First-principles data

hexagonal Cs3Mn2FeF9 in P63/mmc, #194 by PBE+U => max. atomic spin moment ms 4.660 μ_B
NiIBr, sheet by DFT (PBEsol) => max. atomic spin moment ms 1.257 μ_B
HfTiV2O8 in Imm2, +1.6% biaxial strain in the (001) plane, other dimensions held by hybrid DFT (HSE06) => max. atomic spin moment ms 0.799 μ_B
orthorhombic CaVSi2O7 in Cmcm, #63 by DFT (r2SCAN) => max. atomic spin moment ms 1.050 μ_B
Li2FeO3 in Cmc21, +2% biaxial strain in the (100) plane, other dimensions held by DFT (PBEsol) => max. atomic spin moment ms 2.688 μ_B, energy relative to the unstrained structure 4.034 meV/atom, direction-averaged in-plane stress σip (positive for tension) 3.475 GPa
monoclinic Mg18FeCo4Ni3 in Cm, #8 by DFT (PBE) => max. atomic spin moment ms 2.420 μ_B
La2MnNiO6 in Fm-3m by revPBE => max. atomic spin moment ms 2.832 μ_B [expt.: La2MnNiO6 (double perovskite): ordered moment = 3 μB (ceramic, for Mn, neutron diffraction)]
monoclinic RbKMnO2 in C2/c, #15 by DFT (r2SCAN) => max. atomic spin moment ms 4.290 μ_B
LiFePO4 in I-4, spins alternating (101) planes by DFT (PBE) => max. atomic spin moment ms 3.513 μ_B, energy relative to the ferromagnetically initialized state -3.58 meV per Fe atom [expt.: LiFePO4 (olivine, Pnma): ordered moment = 3.8 μB (for Fe, neutron diffraction)]
CrI3 in R-3 by hybrid DFT (HSE06) => max. atomic spin moment ms 3.211 μ_B [expt.: ordered moment = 3 μB (for Cr, 4 K, neutron powder diffraction)]
monoclinic Ba2NiOF5 in C2/c, #15 by PBE+U => max. atomic spin moment ms 1.430 μ_B
orthorhombic NdGeSi in Imma, #74, -1.5% equibiaxial strain in (001) by DFT (r2SCAN) => max. atomic spin moment ms 2.914 μ_B
NiO in R-3m by PW91+U => max. atomic spin moment ms 1.707 μ_B [expt.: ordered moment = 2 μB (rhombohedral, for Ni, neutron diffraction)]
orthorhombic Sr2Mn2Pb in Pbam, #55 by DFT (PBE) => max. atomic spin moment ms 3.670 μ_B
cubic La2NiTiO6 in Fm-3m, #225 by DFT (PBE) (remark: not the ground state) => max. atomic spin moment ms 1.519 μ_B [expt.: La2NiTiO6 (P21/c): ordered moment = 2.05 μB (for Ni, 1.5 K, neutron powder diffraction)]
monoclinic MnI2 in C2/m, #12, +0.8% uniaxial deformation along [010] by DFT (PBE) => max. atomic spin moment ms 4.225 μ_B [expt.: unstrained MnI2 (hexagonal, P-3m1): ordered moment = 4.6 μB (for Mn, neutron diffraction)]
NaCoGeO4 in P6222 by DFT (r2SCAN) => max. atomic spin moment ms 3.010 μ_B
monoclinic La4PdNiO8 in C2/m, #12 by hybrid DFT (HSE06) (remark: not the ground state) => max. atomic spin moment ms 1.663 μ_B
orthorhombic YCoGa4 in Cmcm, #63 by DFT (PBE) => max. atomic spin moment ms 0.000 μ_B
HfNbTi2O8 in Pm by DFT (PBEsol) => max. atomic spin moment ms 0.202 μ_B
tetragonal Ca2CuNiO6 in P4/mmm, #123 by DFT (PBEsol) (remark: doubtful) => max. atomic spin moment ms 0.272 μ_B
tetragonal MnFeCoNi5 in P4/mmm, #123, in the unit cell of MnFePtNi5 by DFT (PBEsol) => max. atomic spin moment ms 3.081 μ_B
spinel CuCr2Se4 by hybrid DFT (HSE06) => max. atomic spin moment ms 3.161 μ_B [expt.: ordered moment = 2.81 μB (for Cr, neutron diffraction)]
orthorhombic Cr2OSeBr2 in Pmm2, #25 by rev-vdW-DF2 => max. atomic spin moment ms 3.075 μ_B